Calculated properties

Within HISS, Ga2Al2NP3 (space group P1, triclinic) is found to have a calculated widest gap near the Fermi level of 1.442 eV and a calculated gap between filled and empty levels of 1.442 eV. Within HSE06, a neutral Ti vacancy in a sheet of HfTiSnS6 (36-atom cell) is found to have a calculated widest gap near the Fermi level of 1.497 eV and a calculated gap between filled and empty levels of 1.497 eV. A neutral aluminum-site vacancy in delta-LiAlO2 (40-atom cell) was studied in B1WC, where its calculated widest gap near the Fermi level equals 6.453 eV, its calculated gap between filled and empty levels equals 0.000 eV, its net spin moment of the cell equals 3 μB and its largest spin moment on one atom equals 0.620 μB. MgTe (space group F-43m) was studied in B1WC, where its calculated widest gap near the Fermi level equals 3.377 eV and its calculated gap between filled and empty levels equals 3.377 eV. Experiment gives MgTe (F-43m) a band gap of 3.6 eV. An oxygen dopant on a nitrogen site (site 3 of 4) in Sc3InN4 (space group Cmmm, orthorhombic) (1 in 16) was studied in HSE06, where its calculated widest gap near the Fermi level equals 1.773 eV and its calculated gap between filled and empty levels equals 0.000 eV. Within TASK, HfSn2GeO8 (space group Cm, monoclinic) is found to have a calculated widest gap near the Fermi level of 4.087 eV and a calculated gap between filled and empty levels of 4.087 eV. A neutral cadmium-site vacancy (site 1 of 5) in Cd5Zn2Se3Te4 (space group R3m, rhombohedral) (42-atom cell) was studied in LDA, where its calculated widest gap near the Fermi level equals 0.509 eV and its calculated gap between filled and empty levels equals 0.000 eV. A tin dopant on an antimony site in SrBeSbH (space group P3m1, trigonal) (1 in 9) was studied in HSE06, where its calculated widest gap near the Fermi level equals 1.006 eV, its calculated gap between filled and empty levels equals 0.262 eV, its net spin moment of the cell equals 1 μB and its largest spin moment on one atom equals 0.196 μB. Within HSE06, MgIn2GeN4 (space group I-42m, tetragonal) is found to have a calculated widest gap near the Fermi level of 2.005 eV and a calculated gap between filled and empty levels of 2.005 eV. Within HSE06, Sn substituting for Si in ZnSiO3 (space group Ibam) (8.33% Sn) is found to have a calculated widest gap near the Fermi level of 4.900 eV and a calculated gap between filled and empty levels of 4.900 eV. A nickel dopant on a copper site in SrCu2O4 (space group I41/a, tetragonal) (1 in 8) was studied in HSE06, where its calculated widest gap near the Fermi level equals 2.335 eV, its calculated gap between filled and empty levels equals 2.335 eV, its net spin moment of the cell equals 1 μB and its largest spin moment on one atom equals 0.866 μB. Within HSE06, FeTeO3F (space group P21/c, monoclinic) (remark: not the ground state) is found to have a calculated widest gap near the Fermi level of 3.388 eV, a calculated gap between filled and empty levels of 3.388 eV and a largest spin moment on one atom of 4.167 μB.